Task: estimate the PBEsol result for germanium incorporated on the silicon sublattice (Ge_Si) (6-fold site) in BaAu₆Si₈ (No. 148) (site fraction 1/16).
Answer: D(E) averaged from about 0.4 eV below to about 0.4 eV above EF 0.352 states/eV per atom

Task: estimate the SOGGA11 result for a neutral copper-site vacancy (V_Cu) (6-fold site) in YCu₇O₁₂ (No. 204) (40-atom supercell, referenced to the pure elements) (remark: doubtful: it includes the strain energy of another functional's geometry).
Answer: E_f 2.92 eV

Task: estimate the HSE06 result for a (100)-oriented surface of CePdAl₃ (No. 107) (6.4 Å slab).
Answer: calculated E_gap 0.00 eV
As measured, bulk CePdAl3 (alloy, I4mm) has a band gap of 0 eV (metallic, no gap).

Q: What does r2SCAN give for zinc incorporated on the aluminum sublattice (Zn_Al) (8-fold site) in NbCo₂Al₃ (No. 123) (site fraction 1/12)?
A: The substitution energy is 1.12 eV.

Task: estimate the WC result for CuTaNbSb₃ (No. 24).
Answer: D(E) averaged from about 0.4 eV below to about 0.4 eV above EF 0.561 states/eV per atom

Task: estimate the HSE06 result for Ge₅Si (No. 4).
Answer: calculated widest gap in the density of states around EF 1.112 eV and calculated E_LUMO − E_HOMO 1.112 eV

Task: estimate the r2SCAN+SOC result for a (0001)-oriented surface of Au₂Sb (No. 194) (4.3 Å slab).
Answer: electron work function 4.77 eV

Task: estimate the r2SCAN result for a (101̄0)-oriented surface of TiV₂ (No. 194) (13.0 Å slab).
Answer: D(E) averaged from about 0.2 eV below to about 0.2 eV above EF 1.653 states/eV per atom

Task: estimate the PBEsol result for a neutral barium-site vacancy (V_Ba) in BaRh₂Zn₂ (No. 139) (25-atom supercell).
Answer: D(E) averaged from about 0.4 eV below to about 0.4 eV above EF 0.648 states/eV per atom

Q: What does rVV10 give for VSnPt2Se8 (C2/m)?
A: The lowest optical phonon frequency at Γ (imaginary shown as negative) is 49.07 1/cm.

Task: estimate the SevenNet-l3i5 (machine-learned potential) result for mercury incorporated on the gallium sublattice (Hg_Ga) in Ca₄Ag₂InGa (No. 166) (site fraction 1/4).
Answer: substitution energy -0.27 eV

Q: What does PBEsol give for a (112̄0)-oriented surface of Ba₂MgAu₆Si (No. 166) (10.1 Å slab)?
A: The surface energy is 0.72 J/m².